First-principles data

Rb₂IrF₆ (P-3m1) by vdW-DF-C09 => magnetic moment 0.11 μ_B/atom
Cu₂Mn₅Si₄O₁₄ (P-1) by DFT-r2SCAN => magnetic moment 0.20 μ_B/atom
RuNbO₄ (Cmmm) by HSEsol => magnetic moment 0.18 μ_B/atom
Sr2HfMnO6 (P4/mmm), started as Pmmm by AM05 => magnetic moment 0.30 μ_B/atom
VSnS₄, 2D form by DFT-PBEsol => magnetic moment 0.12 μ_B/atom
FePtNiGa (F-43m) by DFT-r2SCAN => magnetic moment 0.88 μ_B/atom
V₃As₂Se₃ (P-62m), strained +4.5% in shear between [0001] and [1-100] by DFT-PBEsol (remark: not the ground state) => magnetic moment 0.39 μ_B/atom
Pb₂FeNbO₆ (Fm-3m), spin-polarized, FM by DFT-PBEsol => magnetic moment 0.10 μ_B/atom
Cr2SSe (P3m1) by DFT-PBEsol => magnetic moment 2.00 μ_B/atom
awaruite (Ni₃Fe) by DFT-r2SCAN => magnetic moment 1.31 μ_B/atom [expt.: saturation moment per atom 1.183 μB (magnetic induction)]
KNiV₂O₇ (P2/c) by DFT-r2SCAN => magnetic moment 0.09 μ_B/atom
PtCo (C2/m) by DFT (LDA) => magnetic moment 1.14 μ_B/atom [expt.: PtCo (tetragonal, P4/mmm): saturation moment per atom 1.18 μB (low temperature)]
Zn₂Cr₂Nb₂O₉ (P1) by DFT-r2SCAN => magnetic moment 0.53 μ_B/atom
TaVS₂Se₂ (P3m1) by PBE+D3(BJ) => magnetic moment 0.15 μ_B/atom
Cr₂Te₃ (R-3) by DFT-HSE06 => magnetic moment 0.02 μ_B/atom [expt.: Cr2Te3 (P-31c): net moment 0.8 μB/atom (from magnetisation measurements)]
BiVSe4 (P-6m2) by r2SCAN+rVV10 => magnetic moment 0.17 μ_B/atom
CoCu (Pm-3m) by AM05 => magnetic moment 0.73 μ_B/atom
LaErPAs (R3m), +1.5% axial strain in the [0001] direction by DFT-PBE => magnetic moment 0.71 μ_B/atom
CuNiGaF6 (P321) by DFT-r2SCAN => magnetic moment 0.22 μ_B/atom
Hf₂TiVO₈ (Cm), -1% equibiaxial strain in (100) by DFT-r2SCAN => magnetic moment 0.08 μ_B/atom
Nb₃V₂N₅ (C2/m) by RPBE (remark: not the ground state) => magnetic moment 0.21 μ_B/atom
Fe₂PtPd (P4/mmm) by optB86b-vdW => magnetic moment 1.60 μ_B/atom
BaV2O6 (C222) by DFT-r2SCAN => magnetic moment 0.00 μ_B/atom
VCd2Ge (P4/mmm) by DFT (LDA) => magnetic moment 0.35 μ_B/atom
LiCrO₂ (C2/m) by mBJ => magnetic moment 0.00 μ_B/atom
Mn₂SSe (P-6m2) by DFT (LDA) => magnetic moment 0.00 μ_B/atom
EuSiSb₂ (P3m1) by DFT-PBEsol => magnetic moment 1.95 μ_B/atom
CuCrO₂ (C2/m) by DFT-HSE06 => magnetic moment 0.00 μ_B/atom
MnCoNi₆ (P4/mmm) by DFT (LDA) => magnetic moment 1.02 μ_B/atom
NiMn (P4/mmm), +0.75% axial strain in the [001] direction by DFT-r2SCAN => magnetic moment 0.00 μ_B/atom
Rb₅Fe₂MnO₆ (I-42d) by DFT-r2SCAN => magnetic moment 0.86 μ_B/atom
Nb₃Mo₃CoAg (R3) by DFT-PBE => magnetic moment 0.17 μ_B/atom